| crystal | symmetry | case | measured | theory | remark | result |
|---|---|---|---|---|---|---|
| CuPt-type Ga₀.₅In₀.₅As | - | (112̄0) face, 8.3 Å thick layer | - | optB88-vdW | - | electron affinity 4.2 eV |
| hexagonal La₂O₃ | - | (0001) face, 6.2 Å thick layer | - | PBE | - | ionization energy 5.6 eV |
| ordered Sn₀.₅Ge₀.₅O₂ | Cmmm, No. 65 | (010) face, 9.8 Å thick layer | - | SevenNet-0 (machine-learned potential) | - | surface energy 1.0 J/m2 |
| triclinic Mn₄Al₁₁ | - | Zn-for-Al substitution (site 3 of 6), 1 out of 22 | - | RPBE | - | net spin moment of the cell 3.012 μB; largest spin moment on one atom 1.451 μB |
| TeSe | P2, No. 3 | - | Se0.5Te0.5 (alloy, P3121): optical gap 0.75 eV (approximate, nominal composition, optical absorption) | HSE06 | - | calculated widest gap near the Fermi level 0.695 eV; calculated gap between filled and empty levels 0.695 eV |
| BaGe₃ | P6₃/mmc, No. 194 | (101̄1) face, 7.7 Å thick layer | - | PBE | - | work function 3.7 eV |
| Mo₂Co₂Ni | I4/mmm, No. 139 | - | - | r2SCAN | doubtful: it includes the strain energy of another functional's geometry | formation energy 0.2 eV/atom |
| LaOI | P4/nmm, No. 129 | - | band gap 4.82 eV (powder, diffuse reflectance) | HSE06@PBE | - | calculated smallest direct gap 5.167 eV |
| AlTaCSi | R3m, No. 160 | Ge-for-Si substitution, 1 out of 7 | - | SevenNet-l3i5 (machine-learned potential) | doubtful: it relaxed to a cell whose proportions differ from the given one's by over 8% | substitution energy 0.1 eV |
| ordered Zr₀.₅Ti₀.₅O₂ | Pc, No. 7 | (010) face, 14.8 Å thick layer | - | LDA | - | surface energy 1.4 J/m2 |
| Pt4GeSi3 | Pm | Co substituting for Pt (site 3 of 4), 1 in 16 | - | PET-OMat-S (machine-learned potential) | - | substitution energy 0.3 eV |
| cubic ZrN | - | (001) face, 9.1 Å thick layer | - | rev-vdW-DF2 | - | density of states within about 0.2 eV of the Fermi level 0.464 states/eV per atom |
| Sc₅N₄P | I4/m, No. 87 | (001) face, 4.8 Å thick layer | - | LDA | - | ionization energy 4.6 eV |
| ordered Sn₀.₅Si₀.₅O₂ | Cmmm, No. 65 | N-for-O substitution (4-fold site), 12.5% N-doped | - | SCAN | - | net spin moment of the cell 1 μB; largest spin moment on one atom 0.639 μB |
| PbSb2O6-type CaSb2O6 | P-31m | (11-20) surface, 5.3 Å film | - | PBE | - | ionization energy 7.2 eV |
| ordered Mg₀.₅Cd₀.₅S | P3m1, No. 156 | (112̄0) face, 6.1 Å thick layer | - | HSE06@PBE | - | ionization energy 6.9 eV |
| arsenopyrite FeAsS | - | (001) face, 8.0 Å thick layer | - | PBEsol | doubtful: it includes the strain energy of another functional's geometry | surface energy 1.3 J/m2 |
| ordered Al₀.₇₅Ga₀.₂₅Sb | P4̄3m, No. 215 | - | - | PBEsol | - | lattice constant a 6.155 Å; density 4.540 g/cm³; mean distance to the nearest neighbour 2.661 Å; mean distance from Sb to its 4 nearest neighbours 2.665 Å |
| PtNi₃Al₄ | P4/mmm, No. 123 | Ag-for-Ni substitution (site 2 of 2), 16.7% Ag-doped | - | PBE | - | lattice constant a 5.904 Å; lattice constant c 3.069 Å; mean distance from the doped site to its 8 nearest neighbours 2.609 Å; change in volume per atom 4.460 % |
| stishovite (SiO2) | P42/mnm | (110) surface, 9.0 Å film | SiO2 (amorphous): ionisation energy 9.4 eV | r2SCAN | - | ionization energy 8.1 eV |
| CoNi2Si6 | Immm | (100) surface, 3.8 Å film | - | vdW-DF-C09 | - | work function 4.6 eV |
| ScTi₃N₄ | R3̄m, No. 166 | - | - | PBE | - | bulk modulus 256 GPa |
| Al2AsSb | R3m | neutral Al vacancy (next to 1 As and 3 Sb), 28-atom cell | - | PBEsol+D3 | doubtful | net spin moment of the cell 0.141 μB; largest spin moment on one atom 0.021 μB |
| Al₂NP | R3m, No. 160 | neutral N-site vacancy, relative to the pure elements, supercell of 28 atoms | - | vdW-DF-C09 | doubtful: it includes the strain energy of another functional's geometry | formation energy 4.0 eV |
| AgCrZrSe₄ | P2/m, No. 10 | Co-for-Cr substitution, 1 out of 4 | - | PBE | - | lattice constant a 6.380 Å; lattice constant b 3.741 Å; lattice constant c 6.876 Å; mean distance from the doped site to its 6 nearest neighbours 2.490 Å; change in volume per atom -0.577 % |
| Y₂Ga₂AlInN₆ | P1, No. 1 | - | - | PBE | - | mean electron effective mass 0.35 m_e |
| SrAl₂Si₂ | P3̄m1, No. 164 | (101̄1) face, 13.1 Å thick layer | - | PBEsol | - | work function 4.2 eV |
| In₃GaSe₃S | - | Pb-for-In substitution (next to 1 In, 1 S and 2 Se) in a sheet, 8.33% Pb-doped | - | vdW-DF-cx | - | calculated widest gap near the Fermi level 0.911 eV; calculated gap between filled and empty levels 0.000 eV |
| PdTe₂ | P3̄m1, No. 164 | - | - | SCAN | - | density of states within about 0.4 eV of the Fermi level 0.462 states/eV per atom |
| sanmartinite (ZnWO₄) | - | (001) face, 5.0 Å thick layer | - | PBE | - | electron affinity 4.0 eV |
| delta-WN | P-6m2 | (11-20) surface, 11.4 Å film | WN (phase not stated): work function 5 eV (capacitor top electrode material) | PBEsol | - | work function 4.5 eV |
| NaLiNb2Br12 | Pc | - | - | r²SCAN+rVV10 | - | volume 29 Å³/atom |